DFT results

compound	symmetry	system	method	result	experiment
CaLaLiS3	C2/m	-	r2SCAN meta-GGA	volume 23.5 Å³/atom	-
monoclinic hafnium dioxide	P2_1/c	at 4 GPa	DFT (PBEsol)	shear modulus (Hill average) 108.6 GPa; Young's modulus (Hill average) 274.9 GPa; Poisson's ratio (Hill average) 0.266; longitudinal speed of sound in a polycrystal 5.680 km/s; transverse speed of sound in a polycrystal 3.207 km/s	HfO2 (P21/c) at ambient pressure: shear modulus 109.2 GPa (powder, sonic resonance at room temperature); HfO2 (monoclinic, P21/c) at ambient pressure: Young's modulus 240 GPa (298 K); HfO2 (phase not stated) at ambient pressure: Poisson's ratio 0.2
zinc monoxide	-	under biaxial strain of -2% in the (10-10) plane	DFT-LDA	calculated smallest direct gap 0.729 eV	unstrained ZnO (P63mc): band gap 3.2 eV (300 K)
CuZn2As2O8	P-1	-	r2SCAN+rVV10	net moment 0.08 μB/atom	-
TiTaCr4	F-43m	under biaxial strain of -2% in the (110) plane	r2SCAN meta-GGA	lowest optical phonon at the zone centre (negative if imaginary) 177.3 cm⁻¹	-
Ba2Pd3Ga	Pmm2	in the unit cell of Ba2Au3Ga	r2SCAN meta-GGA	lowest optical phonon at the zone centre (negative if imaginary) 43.81 cm⁻¹	-
ordered PtCd0.5Zn0.5	Pmmm	-	r2SCAN meta-GGA	calculated band gap 0.00 eV	-
ordered TlI0.5Cl0.5	Amm2	+1% equibiaxial strain in (001), other strain components zero	DFT-LDA	energy relative to the unstrained cell 1.283 meV/atom; mean in-plane stress, positive in tension 0.629 GPa	-
CaSWO6	P3	-	rMS-RPBEl	volume 14.5 Å³/atom	-
ordered Ba0.5Ca0.5Te	P6_3/mmc	-	PBEsol+D3(BJ)	volume 34.6 Å³/atom	-
TiNb4	R-3m	-	PET-OMat-S (machine-learned potential)	energy of formation 0.02 eV/atom	-
Fe3Ga	Immm	uniaxial strain ∥ [010]: +2%	DFT (PBEsol)	volume 11.7 Å³/atom	unstrained Fe3Ga (Pm-3m): volume 12.45 Å³/atom (diffraction)